Relaxed structures from a DFT study of interstitial Pd in Bi2Se3 (R-3m)

They can include metastable forms and reference structures, such as a clean host or a free molecule. Learned potentials proposed many of the starting structures, and made any amorphous part.

A periodic cell (Bi20PdSe30, charge +2), relaxed in r2SCAN+rVV10:
51
Lattice="-10.3616 3.5894 0 -4.1447 -4.7858 -9.76 -6.217 -5.9823 9.76" pbc="T T T"
Bi -12.424 -2.432 -7.87
Bi -8.332 -2.339 -7.824
Se -12.427 -0.004 -6.4
Se -14.47 -3.612 -6.251
Se -10.352 -3.567 -6.27
Se -6.047 -3.48 -6.285
Pd -4.141 -2.391 -4.882
Se -8.317 -4.78 -3.554
Se -16.614 -4.771 -3.536
Se -12.446 -4.749 -3.512
Se -10.321 -1.24 -3.492
Se -14.485 -0.985 -3.534
Se -6.219 -1.192 -3.367
Bi -6.309 -5.925 -2.061
Bi -18.681 -5.982 -1.981
Bi -10.394 -5.977 -1.978
Bi -14.535 -5.934 -1.989
Bi -12.343 -2.394 -1.908
Bi -8.302 -2.408 -1.887
Bi -10.31 1.14 -1.944
Bi -4.178 -2.358 -1.681
Se -12.455 -7.195 -0.081
Se -8.211 -7.105 -0.105
Se -10.439 -3.579 -0.053
Se -10.359 3.536 -0.063
Se -16.54 -7.175 0.041
Se -14.421 -3.602 0.045
Se -8.32 -0.005 -0.048
Se -6.288 -3.664 0.097
Se -12.406 0.015 0.073
Se -4.14 0.052 0.055
Bi -10.32 -8.411 1.672
Bi -16.558 -4.774 1.879
Bi -12.516 -4.787 1.899
Bi -14.467 -1.205 1.971
Bi -10.325 -1.246 1.981
Bi -6.181 -1.198 1.976
Bi -1.982 -1.236 1.96
Bi -8.188 -4.845 2.052
Se -10.375 -6.195 3.525
Se -6.182 -5.99 3.547
Se -14.538 -5.941 3.484
Se -12.414 -2.432 3.503
Se -8.248 -2.41 3.53
Se -4.11 -2.363 3.497
Se -10.391 -3.569 6.245
Se -8.45 -7.287 6.277
Se -14.509 -3.612 6.263
Se -6.243 -3.621 6.255
Bi -8.371 -4.746 7.792
Bi -12.437 -4.748 7.863

A periodic cell (Bi20PdSe30, charge +2, atomic moments summing to 1.6 μB), relaxed in r2SCAN+rVV10:
51
Lattice="-10.3616 3.5894 0 -4.1447 -4.7858 -9.76 -6.217 -5.9823 9.76" pbc="T T T"
Bi -12.462 -2.443 -7.832
Bi -8.338 -2.364 -7.828
Se -10.366 -3.577 -6.265
Se -6.111 -3.522 -6.311
Se -12.536 0.07 -6.306
Se -14.476 -3.629 -6.238
Pd -4.143 -2.409 -4.876
Se -16.611 -4.788 -3.526
Se -12.441 -4.784 -3.504
Se -8.304 -4.787 -3.512
Se -10.333 -1.26 -3.484
Se -14.473 -1.108 -3.455
Se -6.111 -1.305 -3.445
Bi -18.672 -6.005 -1.974
Bi -14.542 -5.965 -1.979
Bi -10.39 -6.003 -1.964
Bi -6.271 -5.976 -1.989
Bi -8.29 -2.457 -1.893
Bi -12.366 -2.419 -1.929
Bi -10.305 1.126 -1.926
Bi -4.128 -2.41 -1.66
Se -12.478 -7.193 -0.073
Se -8.238 -7.161 -0.064
Se -16.558 -7.229 -0.001
Se -10.349 -3.605 -0.047
Se -8.302 0.01 0.01
Se -10.367 3.529 -0.045
Se -14.51 -3.615 0.055
Se -6.261 -3.647 0.073
Se -12.383 -0.027 0.081
Se -4.131 0.019 0.053
Bi -10.372 -8.398 1.667
Bi -16.571 -4.763 1.902
Bi -12.495 -4.801 1.936
Bi -8.226 -4.833 1.996
Bi -10.317 -1.254 1.987
Bi -2.014 -1.254 1.963
Bi -14.471 -1.218 1.973
Bi -6.187 -1.213 1.983
Se -10.387 -6.108 3.462
Se -14.526 -5.961 3.492
Se -6.195 -6.021 3.521
Se -12.418 -2.435 3.511
Se -8.249 -2.432 3.533
Se -4.119 -2.384 3.514
Se -10.385 -3.592 6.248
Se -8.389 -7.285 6.318
Se -14.493 -3.642 6.272
Se -6.233 -3.639 6.254
Bi -12.4 -4.777 7.842
Bi -8.339 -4.77 7.805

A periodic cell (Bi20PdSe30, charge +4), relaxed in r2SCAN+rVV10:
51
Lattice="-10.3616 3.5894 0 -4.1447 -4.7858 -9.76 -6.217 -5.9823 9.76" pbc="T T T"
Bi -12.491 -2.44 -7.837
Bi -8.374 -2.321 -7.845
Se -10.376 -3.538 -6.276
Se -6.025 -3.435 -6.326
Se -12.593 0.151 -6.301
Se -14.46 -3.635 -6.235
Pd -4.141 -2.392 -4.882
Se -16.627 -4.757 -3.562
Se -12.439 -4.753 -3.535
Se -8.326 -4.734 -3.544
Se -10.304 -1.257 -3.491
Se -6.05 -1.345 -3.465
Se -14.456 -0.991 -3.495
Bi -6.322 -5.94 -2.064
Bi -18.695 -5.983 -2.021
Bi -10.415 -5.999 -2.003
Bi -14.556 -5.921 -2.014
Bi -12.327 -2.406 -1.968
Bi -8.291 -2.461 -1.882
Bi -10.269 1.126 -1.924
Bi -4.133 -2.394 -1.569
Se -12.494 -7.189 -0.128
Se -8.192 -7.112 -0.122
Se -10.368 -3.574 -0.124
Se -10.369 3.533 -0.075
Se -16.54 -7.241 -0.026
Se -8.322 0.062 0.017
Se -6.308 -3.658 0.116
Se -14.492 -3.606 0.115
Se -12.366 0.008 0.121
Se -4.129 0.055 0.068
Bi -10.365 -8.377 1.562
Bi -16.566 -4.719 1.872
Bi -12.537 -4.776 1.96
Bi -10.303 -1.259 2.008
Bi -1.981 -1.259 1.965
Bi -14.446 -1.184 1.996
Bi -6.167 -1.197 2.015
Bi -8.175 -4.828 2.056
Se -10.407 -6.189 3.487
Se -6.174 -6.036 3.536
Se -14.556 -5.926 3.487
Se -12.42 -2.427 3.525
Se -4.098 -2.345 3.531
Se -8.234 -2.424 3.556
Se -6.253 -3.638 6.22
Se -10.399 -3.546 6.228
Se -8.476 -7.331 6.32
Se -14.484 -3.642 6.266
Bi -12.37 -4.739 7.827
Bi -8.369 -4.723 7.789

A periodic cell (Bi20PdSe30), relaxed in r2SCAN+rVV10:
51
Lattice="-10.3616 3.5894 0 -4.1447 -4.7858 -9.76 -6.217 -5.9823 9.76" pbc="T T T"
Bi -12.421 -2.472 -7.921
Bi -8.284 -2.392 -7.828
Se -14.479 -3.6 -6.3
Se -10.359 -3.597 -6.297
Se -6.216 -3.582 -6.261
Se -12.43 -0.153 -6.219
Se -16.582 -4.802 -3.509
Se -12.439 -4.789 -3.495
Se -8.305 -4.802 -3.518
Se -14.52 -1.206 -3.486
Se -10.358 -1.212 -3.494
Se -6.217 -1.215 -3.481
Bi -6.25 -5.994 -1.957
Bi -8.299 -2.415 -1.955
Bi -18.646 -5.967 -1.926
Bi -14.508 -5.98 -1.949
Bi -10.358 -5.986 -1.929
Bi -12.435 -2.399 -1.944
Bi -4.197 -2.425 -1.894
Bi -10.316 1.183 -1.919
Se -10.351 -10.754 -0.004
Se -16.572 -7.167 -0.005
Se -12.425 -7.183 -0.011
Se -8.295 -7.181 -0.039
Se -14.541 -3.586 -0.016
Se -10.349 -3.597 -0.02
Se -6.235 -3.609 -0.013
Se -12.415 0.002 0.002
Se -8.275 -0.021 -0.02
Se -4.135 -0.002 0.007
Bi -12.507 -4.75 1.821
Bi -14.456 -1.16 1.836
Bi -10.347 -1.231 1.935
Bi -6.189 -1.22 1.937
Bi -2.041 -1.183 1.928
Bi -10.332 -8.357 2
Bi -16.62 -4.773 2.007
Bi -8.297 -4.821 2.023
Se -12.442 -2.386 3.442
Se -14.49 -5.962 3.475
Se -10.524 -5.872 3.55
Se -8.271 -2.381 3.511
Se -4.117 -2.389 3.469
Se -6.062 -5.893 3.566
Pd -8.314 -7.142 3.744
Se -14.494 -3.613 6.281
Se -10.358 -3.586 6.271
Se -6.221 -3.598 6.274
Se -8.292 -7.189 6.363
Bi -12.418 -4.781 7.833
Bi -8.286 -4.745 7.862

A periodic cell (Bi20PdSe30, charge +1, atomic moments summing to 0.8 μB), relaxed in r2SCAN+rVV10:
51
Lattice="-10.3616 3.5894 0 -4.1447 -4.7858 -9.76 -6.217 -5.9823 9.76" pbc="T T T"
Bi -12.422 -2.425 -7.856
Bi -8.313 -2.365 -7.823
Se -14.485 -3.595 -6.257
Se -10.356 -3.577 -6.269
Se -6.127 -3.531 -6.291
Se -12.458 0.014 -6.349
Pd -4.141 -2.391 -4.881
Se -16.599 -4.78 -3.519
Se -12.44 -4.764 -3.502
Se -8.297 -4.791 -3.521
Se -10.347 -1.224 -3.5
Se -14.49 -1.091 -3.504
Se -6.186 -1.21 -3.418
Bi -18.665 -5.981 -1.961
Bi -14.525 -5.956 -1.972
Bi -10.376 -5.972 -1.956
Bi -6.259 -5.954 -1.995
Bi -12.386 -2.385 -1.924
Bi -8.297 -2.401 -1.911
Bi -10.331 1.164 -1.945
Bi -4.154 -2.371 -1.744
Se -8.243 -7.14 -0.057
Se -16.566 -7.182 0.017
Se -12.457 -7.179 -0.047
Se -14.473 -3.599 0.018
Se -10.385 -3.582 -0.026
Se -6.256 -3.629 0.05
Se -12.405 -0.001 0.041
Se -8.294 0.002 -0.025
Se -4.137 0.029 0.031
Se -10.361 3.559 -0.038
Bi -10.346 -8.398 1.739
Bi -16.563 -4.779 1.902
Bi -12.473 -4.795 1.916
Bi -14.485 -1.209 1.949
Bi -2.023 -1.226 1.95
Bi -8.239 -4.817 1.988
Bi -10.336 -1.224 1.962
Bi -6.195 -1.198 1.953
Se -10.37 -6.087 3.499
Se -14.513 -5.958 3.49
Se -6.202 -5.979 3.513
Se -12.42 -2.416 3.493
Se -8.262 -2.4 3.51
Se -4.126 -2.378 3.489
Se -10.377 -3.586 6.249
Se -8.371 -7.237 6.286
Se -14.504 -3.603 6.262
Se -6.228 -3.606 6.262
Bi -12.438 -4.755 7.85
Bi -8.331 -4.755 7.803

A periodic cell (Bi20PdSe30, charge +3, atomic moments summing to 0.8 μB), relaxed in r2SCAN+rVV10:
51
Lattice="-10.3616 3.5894 0 -4.1447 -4.7858 -9.76 -6.217 -5.9823 9.76" pbc="T T T"
Bi -12.46 -2.431 -7.845
Bi -8.359 -2.33 -7.84
Se -10.364 -3.55 -6.27
Se -6.049 -3.47 -6.321
Se -12.522 0.079 -6.348
Se -14.466 -3.62 -6.242
Pd -4.142 -2.391 -4.881
Se -16.619 -4.764 -3.551
Se -8.323 -4.755 -3.545
Se -12.446 -4.75 -3.519
Se -10.309 -1.249 -3.494
Se -14.468 -0.985 -3.514
Se -6.125 -1.277 -3.417
Bi -6.319 -5.938 -2.061
Bi -18.684 -5.982 -2.001
Bi -10.409 -5.988 -1.989
Bi -14.549 -5.933 -1.999
Bi -12.33 -2.396 -1.938
Bi -8.295 -2.438 -1.882
Bi -10.285 1.127 -1.929
Bi -4.144 -2.378 -1.618
Se -12.478 -7.181 -0.104
Se -8.203 -7.107 -0.115
Se -10.405 -3.577 -0.086
Se -10.365 3.536 -0.069
Se -16.548 -7.205 0.003
Se -8.312 0.025 -0.011
Se -6.296 -3.662 0.107
Se -14.455 -3.604 0.08
Se -12.383 0.002 0.095
Se -4.134 0.052 0.061
Bi -10.353 -8.389 1.611
Bi -12.526 -4.785 1.93
Bi -16.57 -4.742 1.874
Bi -1.99 -1.251 1.961
Bi -14.448 -1.19 1.983
Bi -10.313 -1.249 1.991
Bi -6.175 -1.195 1.994
Bi -8.181 -4.834 2.053
Se -10.392 -6.194 3.51
Se -6.173 -6.014 3.536
Se -14.551 -5.932 3.48
Se -12.414 -2.432 3.514
Se -8.239 -2.417 3.543
Se -4.106 -2.353 3.517
Se -10.394 -3.559 6.233
Se -6.248 -3.63 6.237
Se -8.448 -7.298 6.314
Se -14.497 -3.63 6.265
Bi -12.398 -4.748 7.837
Bi -8.367 -4.733 7.79

A periodic cell (Bi20PdSe30), relaxed in r2SCAN+rVV10:
51
Lattice="-10.3616 3.5894 0 -4.1447 -4.7858 -9.76 -6.217 -5.9823 9.76" pbc="T T T"
Se -14.466 -1.208 -9.701
Bi -12.398 -2.401 -7.817
Bi -8.245 -2.402 -7.778
Se -12.396 -0.001 -6.26
Se -14.452 -3.582 -6.226
Se -10.318 -3.593 -6.241
Se -6.176 -3.582 -6.232
Se -16.542 -4.795 -3.457
Se -12.397 -4.79 -3.451
Se -10.341 -1.219 -3.5
Se -8.276 -4.782 -3.442
Se -14.499 -1.202 -3.444
Se -6.177 -1.212 -3.416
Bi -10.327 1.235 -2.012
Bi -18.614 -5.989 -1.925
Bi -14.459 -5.992 -1.907
Bi -6.201 -5.989 -1.905
Bi -12.419 -2.378 -1.924
Bi -8.277 -2.364 -1.917
Bi -10.334 -5.923 -1.837
Bi -4.171 -2.438 -1.791
Se -16.547 -7.18 0.028
Se -12.403 -7.201 0.022
Se -8.262 -7.202 0.021
Se -14.478 -3.593 0.012
Se -10.345 -3.577 0.034
Se -6.208 -3.597 0.033
Se -12.389 0.004 0.041
Se -8.259 -0.002 0.042
Se -4.083 -0.009 0.045
Bi -10.328 -8.394 1.944
Bi -16.54 -4.83 1.923
Bi -12.414 -4.799 1.938
Bi -8.304 -4.775 1.948
Bi -14.415 -1.167 1.919
Bi -10.314 -1.187 1.972
Bi -6.182 -1.193 1.962
Bi -2.005 -1.2 1.977
Se -6.184 -5.979 3.416
Se -14.471 -5.985 3.517
Se -10.346 -5.965 3.498
Se -12.394 -2.386 3.498
Se -8.261 -2.391 3.522
Se -4.09 -2.389 3.51
Pd -6.277 -6.12 6.031
Se -8.48 -7.303 6.186
Se -14.318 -3.644 6.25
Se -10.338 -3.614 6.3
Se -6.146 -3.485 6.257
Bi -8.211 -4.821 7.76
Bi -12.329 -4.821 7.944

A periodic cell (Bi20PdSe30), relaxed in r2SCAN+rVV10:
51
Lattice="-10.3616 3.5894 0 -4.1447 -4.7858 -9.76 -6.217 -5.9823 9.76" pbc="T T T"
Bi -12.424 -2.411 -7.842
Bi -8.296 -2.389 -7.822
Se -14.498 -3.584 -6.264
Se -10.362 -3.582 -6.272
Se -6.184 -3.57 -6.277
Se -12.498 0.026 -6.276
Pd -4.141 -2.391 -4.882
Se -16.591 -4.801 -3.495
Se -12.434 -4.785 -3.488
Se -8.29 -4.802 -3.496
Se -14.501 -1.193 -3.492
Se -10.383 -1.213 -3.5
Se -6.147 -1.223 -3.489
Bi -18.658 -5.985 -1.933
Bi -14.515 -5.985 -1.949
Bi -10.358 -5.971 -1.939
Bi -6.217 -5.995 -1.943
Bi -12.43 -2.392 -1.932
Bi -8.285 -2.394 -1.945
Bi -10.348 1.188 -1.946
Bi -4.139 -2.393 -1.835
Se -16.583 -7.195 -0.002
Se -12.457 -7.169 -0.017
Se -8.275 -7.177 -0.008
Se -14.547 -3.607 0.008
Se -10.314 -3.573 -0.016
Se -6.223 -3.592 -0.001
Se -12.404 -0.012 0.011
Se -8.277 0.015 -0.005
Se -4.13 0.007 0.002
Se -10.368 3.581 -0.01
Bi -10.359 -8.377 1.828
Bi -16.576 -4.783 1.939
Bi -12.431 -4.789 1.923
Bi -8.28 -4.773 1.934
Bi -14.505 -1.21 1.932
Bi -10.345 -1.196 1.94
Bi -6.201 -1.194 1.924
Bi -2.061 -1.216 1.942
Se -14.477 -5.969 3.49
Se -10.358 -5.986 3.483
Se -6.21 -5.966 3.49
Se -12.426 -2.395 3.479
Se -8.268 -2.379 3.488
Se -4.141 -2.393 3.483
Se -8.313 -7.199 6.27
Se -14.498 -3.598 6.265
Se -10.363 -3.597 6.256
Se -6.213 -3.59 6.269
Bi -12.435 -4.77 7.835
Bi -8.294 -4.769 7.811

A periodic cell (Bi38PdSe57, charge +4), relaxed in r2SCAN+rVV10:
96
Lattice="-4.1447 9.5717 -9.76 -14.5063 3.5894 0 -4.1447 11.9646 9.76" pbc="T T T"
Bi -6.195 8.384 -7.752
Bi -12.443 11.92 -7.834
Bi -16.6 11.959 -7.82
Bi -8.288 11.975 -7.755
Se -14.509 10.764 -6.28
Se -6.18 10.794 -6.255
Se -12.428 14.335 -6.311
Se -16.562 14.372 -6.303
Se -8.315 14.413 -6.295
Se -4.126 7.169 -6.244
Se -10.358 10.773 -6.247
Se -10.401 5.958 -3.502
Se -6.222 5.982 -3.512
Se -16.578 9.579 -3.477
Se -12.454 9.585 -3.513
Se -8.29 9.575 -3.52
Se -4.111 9.559 -3.513
Se -14.533 13.212 -3.483
Se -10.366 13.212 -3.497
Se -6.21 13.201 -3.513
Se -8.257 16.74 -3.454
Se -16.576 16.761 -3.483
Se -12.432 16.977 -3.433
Bi -8.292 4.779 -2.004
Bi -10.386 8.369 -2.005
Bi -6.219 8.371 -1.997
Bi -12.44 11.996 -1.99
Bi -8.298 11.981 -2.002
Bi -18.681 15.545 -1.986
Bi -14.564 15.578 -1.952
Bi -12.447 4.792 -1.897
Bi -4.137 4.833 -1.924
Bi -14.486 8.383 -1.937
Bi -16.594 11.955 -1.947
Bi -6.203 15.546 -1.905
Bi -10.268 15.563 -1.893
Bi -16.591 19.112 -1.895
Bi -8.23 19.115 -1.902
Bi -12.398 19.162 -1.545
Se -2.09 3.541 -0.052
Se -8.28 7.111 -0.086
Se -10.409 10.803 -0.081
Se -6.187 10.808 -0.059
Se -6.218 3.591 0.001
Se -12.418 7.19 -0.01
Se -4.14 7.201 -0.013
Se -14.451 10.745 0.023
Se -12.401 14.335 0.046
Se -16.602 14.392 -0.011
Se -8.324 14.383 -0.045
Se -18.63 17.915 0.013
Se -16.585 21.517 0.015
Se -8.308 21.528 0.012
Se -20.78 21.562 -0.021
Se -10.345 3.641 0.054
Se -14.538 17.911 0.061
Se -10.316 17.914 0.083
Se -12.445 21.606 0.088
Bi -8.327 9.555 1.546
Bi -10.357 5.923 1.898
Bi -6.279 5.937 1.903
Bi -14.496 5.979 1.9
Bi -16.611 9.571 1.897
Bi -12.495 9.603 1.905
Bi -4.134 9.606 1.896
Bi -14.523 13.173 1.907
Bi -10.458 13.154 1.894
Bi -6.161 13.14 1.954
Bi -12.428 16.737 2.003
Bi -8.286 16.723 1.993
Bi -16.551 16.763 1.988
Bi -14.507 20.348 2.001
Bi -18.636 20.352 1.951
Se -14.511 8.395 3.443
Se -10.186 8.48 3.444
Se -6.394 8.476 3.434
Se -8.294 11.741 3.434
Se -16.614 11.947 3.43
Se -12.469 11.979 3.456
Se -18.655 15.546 3.484
Se -14.516 15.518 3.515
Se -10.36 15.505 3.499
Se -6.193 15.507 3.485
Se -12.435 19.142 3.521
Se -16.615 19.158 3.517
Pd -8.29 9.574 4.881
Se -10.186 10.671 6.328
Se -6.394 10.666 6.318
Se -14.472 10.789 6.332
Se -16.576 14.341 6.319
Se -12.41 14.305 6.297
Se -8.298 14.383 6.313
Se -18.669 17.935 6.305
Bi -14.475 13.164 7.865
Bi -10.302 13.209 7.859
Bi -6.225 13.222 7.862

A periodic cell (Bi38PdSe57, charge +2, atomic moments summing to 1.6 μB), relaxed in r2SCAN+rVV10:
96
Lattice="-4.1447 9.5717 -9.76 -14.5063 3.5894 0 -4.1447 11.9646 9.76" pbc="T T T"
Se -4.156 9.567 -9.75
Bi -6.199 8.383 -7.769
Bi -12.44 11.94 -7.823
Bi -16.589 11.964 -7.822
Bi -8.285 11.978 -7.774
Se -14.513 10.767 -6.264
Se -12.438 14.347 -6.274
Se -16.566 14.371 -6.28
Se -8.31 14.395 -6.268
Se -4.128 7.169 -6.241
Se -10.366 10.781 -6.237
Se -6.195 10.79 -6.246
Se -10.384 5.963 -3.515
Se -6.213 5.972 -3.523
Se -16.572 9.575 -3.496
Se -12.451 9.584 -3.52
Se -8.291 9.574 -3.531
Se -4.125 9.568 -3.526
Se -14.523 13.199 -3.503
Se -10.363 13.2 -3.51
Se -6.208 13.182 -3.525
Se -8.268 16.75 -3.486
Se -16.564 16.762 -3.506
Se -12.43 16.868 -3.451
Bi -8.294 4.774 -1.988
Bi -10.381 8.37 -1.992
Bi -6.216 8.369 -1.992
Bi -16.592 11.964 -1.951
Bi -12.447 11.99 -1.979
Bi -8.29 11.975 -1.991
Bi -18.658 15.554 -1.983
Bi -12.445 4.783 -1.919
Bi -4.139 4.813 -1.938
Bi -14.497 8.378 -1.937
Bi -6.204 15.547 -1.931
Bi -14.538 15.573 -1.939
Bi -10.3 15.561 -1.911
Bi -16.581 19.122 -1.912
Bi -8.254 19.118 -1.909
Bi -12.417 19.149 -1.65
Se -8.287 7.144 -0.064
Se -10.39 10.791 -0.062
Se -6.19 10.792 -0.06
Se -10.354 3.612 0.021
Se -6.217 3.59 0
Se -2.081 3.57 -0.021
Se -12.423 7.186 -0.011
Se -4.148 7.194 -0.013
Se -14.485 10.764 0.008
Se -16.589 14.374 -0.004
Se -12.424 14.354 0.021
Se -8.3 14.365 -0.024
Se -18.642 17.933 0.002
Se -20.746 21.543 -0.009
Se -16.576 21.523 0.013
Se -14.534 17.926 0.059
Se -10.334 17.927 0.06
Se -12.437 21.573 0.062
Bi -8.307 9.569 1.648
Bi -10.351 5.943 1.911
Bi -6.254 5.95 1.915
Bi -14.496 5.988 1.918
Bi -16.597 9.588 1.923
Bi -12.47 9.602 1.908
Bi -4.143 9.596 1.911
Bi -6.186 13.144 1.936
Bi -14.52 13.172 1.929
Bi -10.423 13.157 1.909
Bi -12.433 16.744 1.989
Bi -8.277 16.728 1.978
Bi -16.572 16.753 1.982
Bi -18.638 20.343 1.951
Bi -14.508 20.349 1.991
Se -10.259 8.441 3.448
Se -6.316 8.426 3.448
Se -8.294 11.85 3.449
Se -14.506 8.397 3.472
Se -16.605 11.971 3.476
Se -12.455 11.97 3.485
Se -18.666 15.545 3.504
Se -14.515 15.536 3.524
Se -10.361 15.517 3.508
Se -6.202 15.519 3.501
Se -16.599 19.15 3.525
Se -12.433 19.144 3.53
Pd -8.289 9.574 4.879
Se -10.263 10.72 6.31
Se -6.319 10.706 6.311
Se -14.479 10.766 6.282
Se -16.579 14.339 6.287
Se -12.415 14.322 6.267
Se -8.286 14.37 6.274
Se -18.664 17.936 6.279
Bi -14.488 13.147 7.837
Bi -10.325 13.196 7.843
Bi -6.228 13.204 7.848

A periodic cell (Bi38PdSe57, charge +4), relaxed in r2SCAN+rVV10:
96
Lattice="-4.1447 9.5717 -9.76 -14.5063 3.5894 0 -4.1447 11.9646 9.76" pbc="T T T"
Se -4.164 9.565 -9.747
Bi -12.442 11.925 -7.822
Bi -16.597 11.965 -7.812
Bi -6.19 8.389 -7.742
Bi -8.284 11.976 -7.746
Se -14.519 10.766 -6.259
Se -12.437 14.333 -6.275
Se -16.559 14.377 -6.277
Se -8.323 14.41 -6.261
Se -4.127 7.165 -6.224
Se -10.365 10.784 -6.22
Se -6.184 10.798 -6.23
Se -10.398 5.955 -3.528
Se -6.215 5.97 -3.538
Se -16.568 9.577 -3.499
Se -12.453 9.588 -3.533
Se -8.292 9.571 -3.547
Se -4.12 9.562 -3.538
Se -14.526 13.212 -3.509
Se -10.364 13.215 -3.52
Se -6.209 13.188 -3.54
Se -8.254 16.742 -3.481
Se -16.569 16.763 -3.504
Se -12.436 16.952 -3.457
Bi -8.296 4.778 -2.013
Bi -10.39 8.364 -2.015
Bi -6.225 8.362 -2.011
Bi -16.604 11.963 -1.966
Bi -12.445 11.995 -1.996
Bi -8.299 11.974 -2.015
Bi -18.678 15.546 -1.993
Bi -14.562 15.584 -1.962
Bi -12.454 4.783 -1.915
Bi -4.137 4.829 -1.936
Bi -14.49 8.377 -1.945
Bi -6.198 15.536 -1.93
Bi -10.266 15.561 -1.901
Bi -16.585 19.113 -1.899
Bi -8.233 19.105 -1.904
Bi -12.413 19.151 -1.57
Se -8.281 7.121 -0.082
Se -10.398 10.802 -0.078
Se -6.183 10.804 -0.074
Se -2.083 3.546 -0.044
Se -10.353 3.635 0.047
Se -6.218 3.591 0.001
Se -12.417 7.188 -0.011
Se -4.138 7.203 -0.016
Se -14.46 10.75 0.027
Se -16.59 14.387 -0.009
Se -8.315 14.381 -0.05
Se -18.642 17.921 0.011
Se -16.587 21.515 0.018
Se -20.771 21.557 -0.025
Se -12.41 14.337 0.051
Se -14.543 17.914 0.076
Se -10.327 17.916 0.08
Se -12.445 21.597 0.084
Bi -8.313 9.567 1.572
Bi -10.344 5.922 1.908
Bi -6.274 5.938 1.921
Bi -14.489 5.988 1.918
Bi -16.614 9.598 1.931
Bi -12.491 9.613 1.907
Bi -4.14 9.605 1.901
Bi -14.527 13.183 1.931
Bi -10.46 13.156 1.902
Bi -6.163 13.135 1.963
Bi -12.426 16.744 2.017
Bi -8.28 16.723 1.998
Bi -16.554 16.761 1.995
Bi -18.627 20.345 1.969
Bi -14.5 20.356 2.014
Se -6.364 8.461 3.448
Se -14.506 8.405 3.47
Se -10.187 8.485 3.467
Se -8.289 11.768 3.459
Se -16.621 11.971 3.475
Se -12.471 11.976 3.483
Se -18.663 15.544 3.507
Se -14.516 15.53 3.541
Se -10.361 15.503 3.522
Se -6.199 15.507 3.511
Se -12.433 19.147 3.549
Se -16.605 19.156 3.541
Pd -8.29 9.574 4.881
Se -10.217 10.685 6.314
Se -6.393 10.661 6.296
Se -14.465 10.765 6.286
Se -16.58 14.331 6.292
Se -12.402 14.308 6.263
Se -8.288 14.385 6.277
Se -18.672 17.93 6.279
Bi -14.473 13.138 7.831
Bi -10.306 13.208 7.841
Bi -6.236 13.223 7.852

A periodic cell (Bi38PdSe57), relaxed in r2SCAN+rVV10:
96
Lattice="-4.1447 9.5717 -9.76 -14.5063 3.5894 0 -4.1447 11.9646 9.76" pbc="T T T"
Se -4.144 9.577 -9.713
Bi -6.22 8.368 -7.793
Bi -12.458 11.943 -7.795
Bi -8.29 11.95 -7.787
Bi -16.586 11.962 -7.786
Se -12.437 14.342 -6.262
Se -8.315 14.35 -6.257
Se -4.153 7.172 -6.235
Se -14.516 10.755 -6.231
Se -10.37 10.768 -6.231
Se -6.221 10.763 -6.232
Se -16.583 14.359 -6.234
Se -10.368 5.982 -3.461
Se -6.224 5.982 -3.462
Se -16.584 9.575 -3.458
Se -12.441 9.571 -3.464
Se -8.3 9.571 -3.467
Se -4.153 9.569 -3.468
Se -14.52 13.156 -3.473
Se -10.374 13.164 -3.462
Se -6.232 13.166 -3.471
Se -12.451 16.749 -3.458
Se -16.601 16.753 -3.473
Se -8.289 16.755 -3.446
Bi -12.432 4.791 -1.891
Bi -8.294 4.796 -1.907
Bi -4.151 4.806 -1.903
Bi -14.506 8.391 -1.892
Bi -10.364 8.379 -1.905
Bi -6.225 8.394 -1.898
Bi -16.588 11.97 -1.905
Bi -12.439 11.963 -1.91
Bi -8.288 11.961 -1.901
Bi -18.68 15.547 -1.902
Bi -14.543 15.548 -1.933
Bi -6.22 15.547 -1.904
Bi -10.364 15.552 -1.905
Bi -16.608 19.14 -1.905
Bi -12.464 19.123 -1.877
Bi -8.252 19.124 -1.845
Se -10.367 3.591 0.038
Se -6.225 3.568 0.024
Se -2.079 3.604 0.043
Se -12.442 7.184 0.035
Se -8.303 7.191 0.025
Se -4.153 7.197 0.031
Se -14.519 10.777 0.037
Se -10.368 10.761 0.021
Se -6.232 10.771 -0.003
Se -16.609 14.352 0.019
Se -12.47 14.368 0.019
Se -8.291 14.356 0.022
Se -18.672 17.94 0.027
Se -10.363 17.943 0.038
Se -14.515 17.95 0.019
Se -20.72 21.529 0.042
Se -16.583 21.523 0.034
Se -12.44 21.532 0.035
Bi -6.233 5.914 1.875
Bi -10.445 13.192 1.861
Bi -16.547 16.771 1.879
Bi -14.509 5.988 1.976
Bi -10.366 5.988 1.966
Bi -16.598 9.584 1.976
Bi -12.447 9.58 1.966
Bi -8.286 9.586 2.037
Bi -4.193 9.582 2.029
Bi -6.241 13.124 2.044
Bi -14.551 13.164 1.967
Bi -8.296 16.734 1.972
Bi -12.439 16.761 1.973
Bi -18.66 20.315 1.978
Bi -14.512 20.353 1.968
Se -14.519 8.387 3.526
Se -10.383 8.375 3.538
Se -16.597 11.965 3.545
Se -12.457 11.987 3.496
Se -10.385 15.544 3.502
Se -14.52 15.571 3.504
Se -6.227 15.555 3.548
Se -16.574 19.131 3.506
Se -12.441 19.148 3.528
Se -6.228 8.214 3.591
Se -8.465 12.054 3.598
Se -18.514 15.627 3.601
Pd -6.251 10.793 3.761
Se -14.517 10.775 6.296
Se -10.374 10.756 6.303
Se -16.574 14.353 6.322
Se -12.437 14.356 6.299
Se -8.288 14.367 6.316
Se -18.657 17.958 6.322
Se -6.213 10.775 6.395
Bi -10.365 13.147 7.845
Bi -14.496 13.164 7.866
Bi -6.22 13.212 7.911
